## A15 W3Si (Pm-3n)
HSE12+SOC results
density of states within about 0.4 eV of the Fermi level: 0.344 states/eV per atom

## cubic triiron silicide (Fm-3m)
r2SCAN+rVV10 results
density of states within about 0.4 eV of the Fermi level: 0.724 states/eV per atom
spin polarisation near the Fermi level: -40.39 %
largest spin moment on one atom: 2.651 μB
experimental value: ordered moment = 1.2 μB (for Fe)

## monoclinic Fe2PdMn2Co4 (C2/m)
DFT-HSE06 results
density of states within about 0.4 eV of the Fermi level: 0.394 states/eV per atom
spin polarisation near the Fermi level: -48.14 %
largest spin moment on one atom: 3.704 μB

## Hf3Si2 (P4/mbm), Nb substituting for Si, 1 in 12
OFR2 results
density of states within about 0.4 eV of the Fermi level: 0.642 states/eV per atom

## AlInGa6As2Sb6 (Cm)
DFT (LDA) results
density of states within about 0.4 eV of the Fermi level: 0.060 states/eV per atom

## Nb4VN5 (P-6m2), O substituting for N (site 2 of 3), 1 in 20
r2SCAN-L results
density of states within about 0.4 eV of the Fermi level: 0.113 states/eV per atom

## trigonal Cu2HfAs2 (P-3m1)
DFT-PBEsol results
density of states within about 0.4 eV of the Fermi level: 0.202 states/eV per atom

## monoclinic Sr2MoAgO6 (C2/m)
DFT-PBEsol results
density of states within about 0.4 eV of the Fermi level: 0.221 states/eV per atom

## rhombohedral Zr2WTi2C5 (R3m), neutral V_W center, supercell of 40 atoms
BEEF-vdW results
density of states within about 0.4 eV of the Fermi level: 0.252 states/eV per atom

## Pt2Te3 (R-3m), Ga substituting for Pt (next to 6 Te), 6.25% Ga
DFT-HSE06 results
density of states within about 0.4 eV of the Fermi level: 0.238 states/eV per atom

## β-niobium hemicarbide (P-31m), Mn_Nb center, 1 out of 18
DFT (LDA) results
density of states within about 0.4 eV of the Fermi level: 0.510 states/eV per atom
spin polarisation near the Fermi level: 0.93 %
net spin moment of the cell: 0.780 μB
largest spin moment on one atom: 1.077 μB

## hexagonal Ta2RuCo3 (P63/mmc)
DFT-r2SCAN results
density of states within about 0.4 eV of the Fermi level: 1.106 states/eV per atom
spin polarisation near the Fermi level: -13.39 %
largest spin moment on one atom: 1.485 μB

## Zr2Ru3NiGe3 (Amm2)
DFT-r2SCAN results
density of states within about 0.4 eV of the Fermi level: 0.616 states/eV per atom
shear modulus (Hill average): 63.58 GPa
Young's modulus (Hill average): 171.7 GPa
Poisson's ratio (Hill average): 0.350
longitudinal speed of sound in a polycrystal: 5.532 km/s
transverse speed of sound in a polycrystal: 2.654 km/s

## cubic CuZnAs (F-43m)
DFT-r2SCAN results
density of states within about 0.4 eV of the Fermi level: 0.215 states/eV per atom

## tetragonal Ti3TaRu2 (P4/mmm)
DFT-PBEsol results
density of states within about 0.4 eV of the Fermi level: 0.652 states/eV per atom

## (10-10)-oriented hexagonal Mg2NiSi surface (P63/mmc), film thickness 7.1 Å
HSE12s results
density of states within about 0.4 eV of the Fermi level: 0.331 states/eV per atom

## cubic Y4N3 (Pm-3m), O_N center, 1 out of 24
DFT-PBEsol results
remark: doubtful
density of states within about 0.4 eV of the Fermi level: 0.343 states/eV per atom

## hexagonal Fe2CoNi (P-6m2), neutral Fe_Co center, supercell of 36 atoms
DFT-PBEsol results
remark: doubtful
density of states within about 0.4 eV of the Fermi level: 1.493 states/eV per atom
spin polarisation near the Fermi level: 7.92 %
net spin moment of the cell: 47.95 μB
largest spin moment on one atom: 2.138 μB

## cubic Co2GaGe (Fm-3m), neutral V_Ga center, supercell of 32 atoms
DFT-PBEsol results
density of states within about 0.4 eV of the Fermi level: 0.612 states/eV per atom
spin polarisation near the Fermi level: 19.21 %
net spin moment of the cell: 7.502 μB
largest spin moment on one atom: 0.519 μB

## monoclinic Cu5Pd3Sn3 (Cm)
DFT (LDA) results
density of states within about 0.4 eV of the Fermi level: 0.310 states/eV per atom

## orthorhombic Ba5Pt2In (Fmmm), Zn_In center, 1 out of 4
DFT-r2SCAN results
density of states within about 0.4 eV of the Fermi level: 0.735 states/eV per atom

## tetragonal Ti2PtNiCu2Al2 (P-4m2), neutral Ti_Ni center, supercell of 32 atoms
DFT-PBEsol results
density of states within about 0.4 eV of the Fermi level: 0.579 states/eV per atom
spin polarisation near the Fermi level: -2.34 %
net spin moment of the cell: 2.708 μB
largest spin moment on one atom: 1.010 μB

## ε-elemental iron, Rh_Fe center, 1 out of 36
DFT-r2SCAN results
density of states within about 0.4 eV of the Fermi level: 1.016 states/eV per atom
spin polarisation near the Fermi level: -66.44 %
largest spin moment on one atom: 2.640 μB

## trigonal Pt7Cu2 (P-31m)
DFT-r2SCAN results
density of states within about 0.4 eV of the Fermi level: 1.017 states/eV per atom